DD-r²SCANH run on beta-germanium nitride, +2.4% shear strain between [1-100] and [11-20] finished: calculated Eg^dir = 4.362 eV
evGW@r²SCAN run on La4Ti3O12 (R-3), +1.6% biaxial strain in the (0001) plane finished: calculated Eg^dir = 5.479 eV; vs experiment: unstrained La4Ti3O12 (R-3): band gap 3.95 eV (powder, diffuse reflectance onset)
rev-vdW-DF2 run on ordered Mo0.25W0.75S2 (Imm2), -0.5% uniaxial strain along [100] finished: calculated Eg^dir = 1.511 eV; vs experiment: Mo0.25W0.75S2 (alloy, P63/mmc): band gap 2.27 eV (1 layer, 300 K, scanning tunnelling spectroscopy)
QSGW run on InAlO3 (R3c), -3% biaxial strain in the (10-10) plane finished: calculated Eg^dir = 5.519 eV
HSE06+D3 run on CAl4Cl6O (R3m) finished: calculated Eg^dir = 3.427 eV
TASK run on Sc2Zn2O5 (P-3m1) finished: calculated Eg^dir = 4.009 eV
MS-B86bl run on magnesium telluride (MgTe) (Fm-3m) finished: calculated Eg^dir = 2.745 eV; vs experiment: MgTe (F-43m): band gap 3.5 eV (quoted in the Experimental column of Table 1)
evGW@r²SCAN run on Sr3MoO6 (C2/m), at 5 GPa finished: calculated Eg^dir = 4.875 eV, median photon energy hν for optical transitions = 10.30 eV
DFT-HSE06 run on CsNa2Bi (Fm-3m) finished: calculated Eg^dir = 0.554 eV
DFT-HSE06 run on HgTa2O6 (P42/mnm), +3% biaxial strain in the (001) plane finished: calculated Eg^dir = 3.743 eV, ΔE vs. the undeformed cell = 18.05 meV per atom, mean in-plane stress σ∥ (positive = tensile) = 7.909 GPa
DFT-HSE06 run on InCuTiCl6 (P312), -0.75% biaxial strain in the (0001) plane finished: calculated Eg^dir = 1.543 eV
evGW0@r²SCAN run on zinc-blende CdSe (F-43m), +2.4% biaxial strain in the (110) plane finished: calculated Eg^dir = 1.421 eV; vs experiment: unstrained CdSe (sphalerite, F-43m): band gap 1.7 eV (300 K, direct)